Calculated properties

Mg2CdZn2S5 [I-4m2] / HISS / volume per atom 21.8 Å3/atom
copper germanium sulphide [Imm2, No. 44] / DFT (LDA) / volume per atom 17.5 Å3/atom
AgIrTi2 [P4/mmm, No. 123], with the lattice vectors of Sc2IrAg / HISS+SOC / theoretical bandgap 0.00 eV
AlSbO4 [I-4] / DFT-PBEsol (remark: doubtful: two programs disagree under PBEsol) / Poisson's ratio (Voigt–Reuss–Hill average) 0.219
InAl4NPAs3 [Cm, No. 8], with the lattice vectors of Al4GaNPAs3 / DFT-r2SCAN (remark: without LO-TO splitting) / highest-frequency Γ mode without LO–TO splitting 733 1/cm
molybdenum(IV) telluride [P-6m2, No. 187], +3% (0001) biaxial strain, out-of-plane dimension fixed / rev-vdW-DF2 / theoretical bandgap 0.75 eV; vs measured: unstrained MoTe2 (P63/mmc): band gap = 0.94 eV (room-temperature photoluminescence)
RhMnCaP2 [I-4m2, No. 119], +0.5% [100] uniaxial strain / MACE-MPA-0 (machine-learned potential) / lowest zone-centre optic mode frequency (negative when imaginary) 143.8 1/cm
In2S2Se [R-3m, No. 166] / PET-OMat-S+D3(BJ) (machine-learned potential) / volume per atom 23.0 Å3/atom
RuLaBa2O6 [R-3, No. 148] / DFT-PBEsol (remark: not the ground state) / magnetic moment 0.30 μB/atom
aluminium nitride [F-43m, No. 216] / DFT-r2SCAN / lattice parameter along the a axis 4.370 angstrom / mass per unit volume 3.262 g/cm^3 / average nearest-neighbor distance 1.892 angstrom / mean Al–neighbor distance (4 nearest neighbors) 1.892 angstrom; vs measured: a = 4.38 Å (zincblende); AlN (wurtzite, P63mc): density = 3.2 g/cm³ (technical-grade ceramic, approximate guide value)
ordered AlP0.5As0.5 [P-4m2, No. 115], -2.4% [001] uniaxial strain / PBEsol on HSE06 bands+SOC (remark: doubtful) / mean transverse electron mobility (⊥ to the loading axis, 300 K) 553.1 cm2/V·s / hole mobility parallel to the applied stress at 300 K 288.1 cm2/V·s
Pb2TeCl2 [P-3m1, No. 164] / DFT-PBEsol (remark: without LO-TO splitting) / highest-frequency Γ mode without LO–TO splitting 166 1/cm
GaAg3La [I4mm, No. 107] / DFT-PBEsol / ρ(300 K) 32.2 μΩ·cm
strontium gallate [Fd-3m, No. 227] / DFT-PBEsol / E_form -2.10 eV/atom
Y3PBi2 [P-3m1] / MS-PBEl / volume per atom 28.3 Å3/atom
Zn3Ca2 [P-3m1, No. 164] / vdW-DF-cx / E_form -0.14 eV/atom
WAu5 [Cmmm] / DFT-PBEsol (remark: without LO-TO splitting) / highest-frequency Γ mode without LO–TO splitting 153 1/cm
GaZn2Cd [P4/mmm, No. 123] / DFT-HSE06 / DOS within ~0.2 eV of E_F 0.227 states/eV per atom / stiffness matrix element C11 51.70 GPa / stiffness matrix element C12 55.92 GPa / stiffness matrix element C13 37.73 GPa / stiffness matrix element C33 174.7 GPa / stiffness matrix element C44 33.20 GPa
B1 zinc telluride / DFT-PBEsol (remark: without LO-TO splitting) / highest-frequency Γ mode without LO–TO splitting 85 1/cm; vs measured: ZnTe (F-43m): highest zone-centre phonon = 176.8 cm⁻¹ (inelastic neutron scattering at room temperature)
Rh2IrRuCa4N4 [Fmmm, No. 69] / DFT-HSE06 / E_form -0.56 eV/atom
Pb2Cs2BrCl5 [Cm, No. 8] / DFT-HSE06 / mean Br–neighbor distance (2 nearest neighbors) 3.052 angstrom / mean Cl–neighbor distance (2 nearest neighbors) 2.922 angstrom
dititanium carbide [Pnnm, No. 58], with the lattice vectors of Sc2C / DFT-PBEsol / average nearest-neighbor distance 2.228 angstrom / ⟨d_NN⟩ (Ti site, 3-fold coordination) 2.276 angstrom
MoSiGe [P3212, No. 153] / DFT-HSE06 / lattice parameter along the a axis 4.674 angstrom / unit-cell parameter c 6.652 angstrom / mass per unit volume 7.785 g/cm^3 / average nearest-neighbor distance 2.590 angstrom / minimum first-shell distance around Si 2.589 angstrom / distance from silicon to the furthest atom in its first coordination sphere 2.711 angstrom
CdInBiTe [R3m] / DFT-PBEsol / E_form -0.14 eV/atom